Computed values

compound; space group; system; method; remark; result; measured
ZrTi4N5; I4/m; uniaxial [100] strain of -2.4%; PBE; -; "average DOS within approximately ±0.2 eV of the Fermi level 0.422 states/eV per atom; total energy per atom referenced to zero strain 9.336 meV/atom; uniaxial stress σ (positive in tension) -12.44 GPa"; -
Ta2Nb3N5; R-3m; P = 20 GPa; PW91; -; average DOS within approximately ±0.2 eV of the Fermi level 0.429 states/eV per atom; -
Hf2Zr3N5; I4/mmm; -; LDA; -; average DOS within approximately ±0.2 eV of the Fermi level 0.317 states/eV per atom; -
Tl2TaNbO6; P4/mmm; uniaxial [110] strain of +2%; PBEsol; -; V/N 13 Å³/atom; -
CaOsO2Se; P4/mmm; P = 6 GPa; PBE; -; "unit-cell edge length a 3.867 Å; cell parameter along the c axis 5.327 Å; crystallographic density Dx 7.114 g/cm3; mean NN distance 2.240 Å; shortest Ca nearest-neighbour distance 2.734 Å; maximum first-shell bond length around calcium 2.734 Å"; -
Ca2F3Cl; R3m; P = 4 GPa; PET-MAD-S 1.6 (machine-learned potential); -; V/N 16 Å³/atom; -
Mg7ZnO8; P2/m; P = 3 GPa; PBE+D3(BJ); -; V/N 9 Å³/atom; -
Al6Se5S; Cm; -; PET-OMat-S+D3(BJ) (machine-learned potential); -; V/N 24 Å³/atom; -
Sn2GeSiO8; C2; uniaxial [100] strain of -3%; RPBE; -; theoretical electronic band gap 2.4 eV; -
Cu2CoPtAl4; Cmmm; (100) plane strained biaxially by +2%; MACE-MPA-0 (machine-learned potential); doubtful: it relaxed to a cell whose proportions differ from the given one's by over 8%; "total energy per atom referenced to zero strain 2.284 meV/atom; mean biaxial stress (tension positive) 1.370 GPa"; -
Ni2AgIn; P-6m2; -; PBEsol; -; average DOS within approximately ±0.4 eV of the Fermi level 0.734 states/eV per atom; -
Li3Zn2; R-3m; -; PBE; -; V/N 15 Å³/atom; -
monoclinic Na2CO3; -; (001) plane strained biaxially by +1.5%; PET-OMat-S+D3(BJ) (machine-learned potential); -; V/N 12 Å³/atom; unstrained Na2CO3 (C2/m): volume = 11.52 Å³/atom (diffraction)
Ag2HOI; Pnma; -; SevenNet-l3i5 (machine-learned potential); -; lowest zone-centre optic mode frequency (negative when imaginary) 18.88 cm-1; -
RuPtIr4Si6; I-42m; -; r²SCAN; -; average DOS within approximately ±0.4 eV of the Fermi level 0.490 states/eV per atom; -
HgSnSiO; R3m; -; r²SCAN; -; V/N 23 Å³/atom; -
CdZnSeTe; R3m; (10-10) plane strained biaxially by +2.4%, remaining dimensions unchanged; PBE; without LO-TO splitting; highest phonon wavenumber at q = 0 (without LO–TO splitting) 157 cm-1; -
Heusler FeCo2Ge; -; P = 5 GPa; LDA; -; net magnetization 1.3 μ_B/atom; FeCo2Ge (Fm-3m) at ambient pressure: saturation moment per atom = 1.498 μB (polycrystal, saturation magnetization)
Sc3Al2N5; C2/m; +3% biaxial strain in the (100) plane; r²SCAN; -; "direction-averaged hole mass mh (harmonic mean) 0.457 m₀; mean biaxial stress (tension positive) 13.06 GPa"; -
HfTiO4; R-3m; -; PBEsol; -; V/N 10 Å³/atom; -
In2Al2O3S3; R3; -; PBE; -; "unit-cell edge length a 5.780 Å; cell parameter along the c axis 15.59 Å; crystallographic density Dx 4.725 g/cm3; mean NN distance 2.172 Å; shortest In nearest-neighbour distance 2.399 Å; maximum first-shell bond length around indium 2.630 Å"; -
ZrTaCN; P3m1; (0001) plane strained biaxially by -1.5%, remaining dimensions unchanged; PBE; -; "average DOS within approximately ±0.2 eV of the Fermi level 0.225 states/eV per atom; average vF 5.436 10⁵ m/s; total energy per atom referenced to zero strain 11.85 meV/atom; mean biaxial stress (tension positive) -10.85 GPa"; -
2H-MoTe2; P6_3/mmc; (0001) plane strained biaxially by -1.5%; LDA; -; direction-averaged hole mass mh (harmonic mean) 0.752 m₀; -
Ge2PtS3Se3; -; freestanding sheet, +2% in-plane biaxial strain; PBE; -; "mean NN distance 2.466 Å; vertical height h between the lowest and highest atoms 3.035 Å; shortest Ge nearest-neighbour distance 2.432 Å; maximum first-shell bond length around germanium 2.601 Å"; -
zinc-blende AlP; F-43m; +3% biaxial strain in the (111) plane; PET-OMat-S (machine-learned potential); -; "total energy per atom referenced to zero strain 20.65 meV/atom; mean biaxial stress (tension positive) 5.051 GPa"; -
Fe4CoNi5; P4/mmm; -; EAM (force field); -; "elastic constant C44 105.6 GPa; ν_VRH 0.325; longitudinal acoustic velocity (polycrystalline average) 5.139 km/s; aggregate shear-wave velocity VS 2.615 km/s; Debye temperature from elastic wave velocities 389.3 K"; -
WVSeTe3; P3m1; on the lattice of WMoSeTe3; optB88-vdW; -; theoretical electronic band gap 0.0 eV; -
WCrO6; P4mm; -; PBE; without LO-TO splitting; highest phonon wavenumber at q = 0 (without LO–TO splitting) 1020 cm-1; -
ScGaN2; Pna2_1; -; PBE; -; "crystallographic density Dx 4.536 g/cm3; mean NN distance 2.002 Å; unit-cell edge length a 5.855 Å; length of lattice vector b 6.829 Å; cell parameter along the c axis 5.226 Å; average distance from the Ga site to its 4 nearest neighbors 1.983 Å"; -
BaPbRu2O6; P4_2/mcm; -; SevenNet-l3i5 (machine-learned potential); -; formation energy per atom -1.3 eV per atom; -
NiAs-type CuSn; P63/mmc; -; MS2; doubtful: it includes the strain energy of another functional's geometry; formation energy per atom -0.1 eV per atom; -
K2TiWO6; R3m; -; PET-OMAD-S (machine-learned potential); without LO-TO splitting; highest phonon wavenumber at q = 0 (without LO–TO splitting) 891 cm-1; -